Simulation summary

L11 NiCu (R$\bar{3}$m), at 1.5 GPa / DFT (PBEsol) / average electron speed at the Fermi level: 3.535 10⁵ m/s / maximum local spin moment: 0.103 μB
BaAs2 (P6/mmm), on the lattice of BaSi2 / DFT (PBEsol) (remark: doubtful) / average electron speed at the Fermi level: 6.991 10⁵ m/s
Al$_2$PdAu (Fm$\bar{3}$m), in the unit cell of Li$_2$PdAu / r2SCAN+rVV10 (remark: doubtful) / average electron speed at the Fermi level: 13.38 10⁵ m/s
L12 trinickel silicide, +2% biaxial strain parallel to (001), zero out-of-plane strain / DFT (PBEsol) / average electron speed at the Fermi level: 1.635 10⁵ m/s / strain energy per atom: 12.62 meV atom⁻¹ / mean in-plane normal stress in the tension-positive convention: 9.551 GPa
Cu$_3$Sn (P$\bar{6}$m2) / DFT (PBEsol) (remark: doubtful) / average electron speed at the Fermi level: 8.042 10⁵ m/s
GePb$_3$ (P$\bar{4}$m2), at 3 GPa / DFT (PBEsol) (remark: doubtful) / average electron speed at the Fermi level: 6.324 10⁵ m/s
B2 ScAl (Pm-3m) / DFT-LDA (remark: doubtful) / average electron speed at the Fermi level: 4.382 10⁵ m/s
L12 YIn$_3$ / r2SCAN meta-GGA (remark: doubtful) / average electron speed at the Fermi level: 7.548 10⁵ m/s
GaGe (P6$_3$mc) / DFT (PBEsol) (remark: doubtful) / average electron speed at the Fermi level: 8.884 10⁵ m/s
NaSb (P6$_3$/mmc), initialized in the wurtzite phase / optB88-vdW (remark: doubtful) / average electron speed at the Fermi level: 3.313 10⁵ m/s
LaVZn$_2$ (P4/mmm) / r2SCAN meta-GGA (remark: not the ground state) / average electron speed at the Fermi level: 3.235 10⁵ m/s / spin polarization near E$_F$: 10.64 % / maximum local spin moment: 2.305 μB
LiRh (P$\bar{6}$m2) / DFT (PBE) (remark: doubtful) / average electron speed at the Fermi level: 3.379 10⁵ m/s / Drude plasma frequency for light polarized along c: 0.714 eV
TiVMnFe (P4mm) / LAK / average electron speed at the Fermi level: 4.411 10⁵ m/s
hafnium nitride (HfN) (P6$_3$/mmc), -1% equibiaxial strain in (0001) / PW91 (remark: doubtful) / average electron speed at the Fermi level: 4.910 10⁵ m/s
Nb$_2$CN (P4/mmm), +0.75% shear, axes [110] and [001] / DFT (PBE) / average electron speed at the Fermi level: 7.751 10⁵ m/s / strain energy per atom: 0.264 meV atom⁻¹ / shear stress σ$_s$: 1.013 GPa
Fe$_3$Ge (Fm$\bar{3}$m) / RPBE / average electron speed at the Fermi level: 3.251 10⁵ m/s / spin polarization near E$_F$: -27.69 % / maximum local spin moment: 2.540 μB [measured: Fe3Ge (Pm-3m): ordered moment 2.2 μB (for Fe, magnetization and Mossbauer spectroscopy)]
Ti$_2$SeS (Imm2), -1.5% equibiaxial strain in (100) / DFT (PBEsol) / average electron speed at the Fermi level: 2.344 10⁵ m/s
MgIn (P$\bar{6}$m2) / PBEsol+SOC (remark: doubtful) / average electron speed at the Fermi level: 11.45 10⁵ m/s
BaPtSn (P$\bar{6}$m2) / DFT (PBEsol) (remark: doubtful) / average electron speed at the Fermi level: 4.276 10⁵ m/s
Ru$_3$Co (Pmm2), in the unit cell of Ru$_3$Ir / DFT (PBEsol) (remark: doubtful) / average electron speed at the Fermi level: 3.492 10⁵ m/s
cubic terbium dihydride, -0.75% equibiaxial strain in (111) / LDA (VWN) (remark: not the ground state) / average electron speed at the Fermi level: 0.477 10⁵ m/s / spin polarization near E$_F$: -93.85 % / maximum local spin moment: 5.875 μB [measured: unstrained TbH2 (Fm-3m): ordered moment 7.6 μB (for Tb, 4.6 K, neutron diffraction)]
L12-ordered Au$_3$Ag / optB88-vdW (remark: doubtful) / average electron speed at the Fermi level: 10.09 10⁵ m/s
Al$_2$SbBi (P4mm) / DFT-LDA (remark: doubtful) / average electron speed at the Fermi level: 4.540 10⁵ m/s
NaEuTl$_2$ (P4/mmm) / DFT (PBEsol) (remark: doubtful) / average electron speed at the Fermi level: 4.147 10⁵ m/s / spin polarization near E$_F$: 13.76 %
Ti$_2$SiGe (P$\bar{6}$m2), +1% equibiaxial strain in (11$\bar{2}$0) / DFT (PBEsol) / average electron speed at the Fermi level: 2.978 10⁵ m/s / strain energy per atom: 0.885 meV atom⁻¹ / mean in-plane normal stress in the tension-positive convention: 1.041 GPa
NiAs-type nickel(II) sulfide / DFT-LDA (remark: doubtful) / average electron speed at the Fermi level: 3.662 10⁵ m/s
hcp iridium (P6$_3$/mmc) / PBE+SOC (remark: doubtful) / average electron speed at the Fermi level: 4.714 10⁵ m/s
L10 NiFe (P4/mmm) / r2SCAN meta-GGA (remark: doubtful) / average electron speed at the Fermi level: 5.167 10⁵ m/s
Ag (Fm-3m) / DFT (PBE) / average electron speed at the Fermi level: 14.24 10⁵ m/s / VRH shear modulus G: 25.86 GPa / E$_{Hill}$: 71.57 GPa / c$_{11}$: 116.0 GPa / c$_{12}$: 95.72 GPa / c$_{44}$: 47.40 GPa [measured: shear modulus 30.3 GPa (293 K, isotropic aggregate), Young's modulus 82.7 GPa (293 K, isotropic aggregate), C11 124 GPa (single crystal, 300 K), C12 89.4 GPa (single crystal), C44 46.12 GPa (300 K, adiabatic)]
TaNbC2 (P4/mmm), on the lattice of TaNbN2 / DFT-LDA (remark: doubtful) / average electron speed at the Fermi level: 8.735 10⁵ m/s
InSn$_3$ (Fm$\bar{3}$m), -0.8% uniaxial strain parallel to [111] / DFT-LDA (remark: doubtful) / average electron speed at the Fermi level: 10.93 10⁵ m/s
LiRuZn$_2$ (Fm$\bar{3}$m), in the unit cell of ScRuZn$_2$ / WC / average electron speed at the Fermi level: 4.224 10⁵ m/s